Computed values

* Ge in P43212: GFN1-xTB (tight binding) average volume per atom 22 Å³ per atom [observed: volume 20.45 Å³/atom (diffraction)]
* monoclinic hafnium molybdenum zirconium nitride (HfMoZr$_{4}$N$_{6}$) in No. 6, +1.2% strain applied along the [001] axis: DFT (PBEsol) average volume per atom 11 Å³ per atom
* orthorhombic YRu$_{2}$GeC in No. 63: DFT (PBEsol) average volume per atom 15 Å³ per atom
* tetragonal europium rhodium germanide (EuRhGe$_{3}$) in No. 107: rSCAN average volume per atom 20 Å³ per atom
* tetragonal Na$_{2}$CdSiSe$_{4}$ in No. 121: r2SCAN meta-GGA average volume per atom 28 Å³ per atom
* tetragonal Mg-Sc-Ti compound Mg$_{2}$Sc$_{2}$Ti in No. 139: PET-OMAD-S (machine-learned potential) (remark: doubtful: it relaxed to a cell whose proportions differ from the given one's by over 8%) average volume per atom 22 Å³ per atom
* tetragonal cobalt platinum nickel silicide (CoPt$_{2}$Ni$_{3}$Si$_{6}$) in No. 99, +1% strain applied along the [110] axis: r2SCAN meta-GGA average volume per atom 13 Å³ per atom
* tetragonal V-Ru-Fe compound VRuFe$_{2}$ in No. 123: MS1 (remark: doubtful) average volume per atom 12 Å³ per atom
* tetragonal nickel lithium zinc germanide (Ni$_{8}$Li$_{3}$ZnGe$_{4}$) in No. 139: MACE-MPA-0 (machine-learned potential) average volume per atom 12 Å³ per atom
* monoclinic silver hafnium selenide (Ag$_{2}$HfSe$_{3}$) in No. 12: DFT (PBEsol) average volume per atom 23 Å³ per atom
* monoclinic K$_{2}$Ge$_{2}$Br$_{4}$ICl in No. 6: SevenNet-l3i5+D3(BJ) (machine-learned potential) average volume per atom 34 Å³ per atom
* tetragonal indium titanium telluride (InTiTe$_{2}$) in No. 123: DFT (PBEsol) average volume per atom 26 Å³ per atom
* rhombohedral Y-Ru compound YRu in No. 166: r2SCAN+D3(BJ)-ATM average volume per atom 20 Å³ per atom
* Ca2LaInS4 in Imma, Imma order with 62% unlike pairs: DFT (PBEsol) average volume per atom 24 Å³ per atom
* trigonal Po (polonium) in No. 154: r2SCAN meta-GGA average volume per atom 39 Å³ per atom [observed: Po (Pm-3m): volume 37.43 Å³/atom (283 K, diffraction)]
* cubic manganese cobalt germanide (Mn$_{2}$CoGe) in No. 216, pressure: 16 GPa: HSE06 hybrid DFT (remark: doubtful: the run may have ended in a false, metastable or unconverged electronic or spin state) average volume per atom 12 Å³ per atom
* tetragonal strontium lead cobalt carbide (SrPbCo$_{4}$C$_{4}$) in No. 97: MACE-MPA-0 (machine-learned potential) average volume per atom 16 Å³ per atom
* trigonal ZnPbSeTe in No. 156: SevenNet-l3i5 (machine-learned potential) average volume per atom 34 Å³ per atom
* PbWO4 in I41/amd: WC average volume per atom 17 Å³ per atom [observed: PbWO4 (I41/a): volume 14.91 Å³/atom (1 K, diffraction)]
* orthorhombic Ca-Y compound Ca$_{3}$Y in No. 65, pressure: 8 GPa: GAM average volume per atom 31 Å³ per atom
* orthorhombic In$_{2}$Al$_{2}$B$_{3}$N$_{7}$ in No. 44: r2SCAN meta-GGA average volume per atom 9 Å³ per atom
* triclinic C$_{7}$H$_{9}$NO$_{2}$Se in No. 1, -1.2% strain applied along the [001] axis: HSE06+D3 average volume per atom 10 Å³ per atom
* monoclinic Ca-Zn-In compound CaZnIn in No. 12: DFT (PBEsol) average volume per atom 23 Å³ per atom
* TaAgZn6 in P4/mmm: PET-MAD-S 1.6 (machine-learned potential) average volume per atom 15 Å³ per atom